We ran GGA-PBEsol on alpha-germanium monotelluride and found that its calculated lowest direct bandgap is 0.459 eV. We ran GGA-PBEsol on trigonal ordered Ge0.125Si0.875 [P3m1, #156] and found that its calculated lowest direct bandgap is 0.791 eV. Measurements on TlBiS2 (R-3m) find a band gap of 0.4 eV. When TlBiS2 [R-3m] is calculated with HSE06 hybrid DFT, the calculated lowest direct bandgap is 0.674 eV. As measured, CaS (Fm-3m) has a smallest direct gap of 5.34 eV (NaCl type, single crystal, 2 K, direct gap at X point). When rocksalt calcium sulphide [Fm-3m, #225] is calculated with GW (G0W0 from PBE), the calculated lowest direct bandgap is 5.023 eV. In the lab, Cs2SnCl6 (Fm-3m) shows an optical gap of 4.89 eV (powder, diffuse reflectance). When vacancy-ordered double perovskite cesium tin(IV) chloride is calculated with GW (G0W0 from PBE), the calculated lowest direct bandgap is 5.236 eV. We ran HSE06@PBE on trigonal AlGaInN3 [P3m1, #156] (under biaxial strain of -2.4% in the (0001) plane) and found that its calculated lowest direct bandgap is 1.886 eV. When Ga2AlP2Sb [Cm] (on the lattice of Ga2AlP2As) is calculated with vdW-DF, the calculated lowest direct bandgap is 1.075 eV. We ran MS2 on tetragonal GaBAs2 [P-4m2, #115] (under biaxial strain of -2% in the (001) plane) and found that its calculated lowest direct bandgap is 1.026 eV.